Computed values

Compound & Symmetry & System & Method & Remark & Result & measured \\
\hline
rubidium zinc arsenide (RbZn4As3) & P4/mmm & +1.6% uniaxial deformation along [110] & CHGNet 0.3.0+D3(BJ) (machine-learned potential) & - & volume per atom 21.6 Å³/atom & unstrained RbZn4As3 (P4/mmm): volume 22.52 Å³/atom (200 K, diffraction) \\
CuSnO2 & - & sheet & PBE & - & WF 5.08 eV & - \\
hafnium cobalt boride (HfCo3B2) & P6/mmm & - & PBEsol & - & volume per atom 10.0 Å³/atom & volume 10.27 Å³/atom (diffraction) \\
SrLaFeTiO6 & F-43m & - & PBEsol & doubtful & E_form -2.87 eV atom⁻¹ & - \\
SrRuO3 & I4/mcm & +1.5% biaxial strain in the (110) plane & r2SCAN & - & mean density of states in a window of roughly ±0.2 eV centred on E_F 0.274 states/eV per atom; near-E_F spin polarization -78.60 %; maximum site-projected spin moment 1.461 μB; strain-induced change in total energy 6.247 meV per atom; average in-plane stress (tensile positive) 5.416 GPa & unstrained SrRuO3 (Pnma): ordered moment 1.4 μB (for Ru, neutron powder diffraction) \\
SnCSi6 & R3m & - & PBEsol & - & E_form 0.27 eV atom⁻¹ & - \\
hafnium zirconium titanium nitride (HfZr2TiN4) & Imma & Imma atomic arrangement with 46% mixed pairs & PBE & - & volume per atom 11.4 Å³/atom & - \\
magnesium zinc oxide (MgZnO2) & P3m1 & +3% uniaxial deformation along [11-20] & r2SCAN & - & strain-induced change in total energy 3.962 meV per atom; σ (uniaxial, tension positive) 3.552 GPa & - \\
GeSi2N4 & Pm & (100) in-plane biaxial strain of -0.8% & HSE06@PBE & - & theoretical bandgap 4.97 eV & - \\
Na6SbBi & P-6m2 & - & r2SCAN & - & frequency of the lowest Γ-point optical mode (negative values denote imaginary frequencies) 43.26 cm⁻¹ & - \\
SnGeC12 & R3m & - & PET-OMat-S (machine-learned potential) & without LO-TO splitting & highest optical phonon frequency at Γ 1218 cm⁻¹ & - \\
CsPbI2Br & P4/mmm & - & HSE06@PBE & - & theoretical bandgap 1.63 eV & - \\
InGaPAs & P3m1 & (11-20) in-plane biaxial strain of +1% & GW (G₀W₀@PBEsol) & - & theoretical smallest direct gap 0.845 eV & - \\
SiSe2 & P3121 & (0001) in-plane biaxial strain of +1% & RPBE & - & strain-induced change in total energy 1.025 meV per atom; average in-plane stress (tensile positive) 0.397 GPa & - \\
SiTe2 & I-42d & - & HSE06@PBE & - & theoretical bandgap 1.34 eV & - \\
Na2V3S6Te & P-62m & applied [0001]–[1-100] shear of +1.12% & LAK & - & mean density of states in a window of roughly ±0.4 eV centred on E_F 0.418 states/eV per atom & - \\
InAlN2 & P3m1 & P3m1 order with 50% unlike pairs & HSE06 & doubtful: it includes the strain energy of another functional's geometry & relative energy taking the P3m1 atomic ordering with 25% unlike-species pairs as zero -0.477 meV per atom & - \\
rutile (TiO2) & - & (001) in-plane biaxial strain of -3% & PBEsol & - & lattice parameter a 4.456 angstrom; cell length c 3.009 angstrom; density ρ 4.440 g cm⁻³; ⟨d_NN⟩ 1.916 angstrom; minimum first-shell distance around O 1.916 angstrom; maximum first-shell O–neighbour separation r_max 1.947 angstrom & unstrained TiO2 (rutile, P42/mnm): a = 4.584, c = 2.953 Å, density 4.2 g/cm³ (293 K) \\
NbSi3C2Ge2 & Cm & - & LAK & doubtful: it includes the strain energy of another functional's geometry & E_form 0.16 eV atom⁻¹ & - \\
cadmium zinc telluride (CdZn2Te3) & C2221 & (100) in-plane biaxial strain of +1.5% & PBE & - & theoretical bandgap 0.75 eV & - \\
low-temperature monoclinic BaBiO3 & P21/c & - & PBEsol & - & E_form -1.94 eV atom⁻¹ & - \\
Sb2AsPS8 & - & atomically thin sheet & LDA & - & theoretical smallest direct gap 1.121 eV & - \\
SnSi4C5 & I-4m2 & - & r2SCAN & doubtful & m_h* (harmonic average over directions) 0.516 mₑ & - \\
W2CSi & R-3m & - & PBE & - & E_form 0.09 eV atom⁻¹ & - \\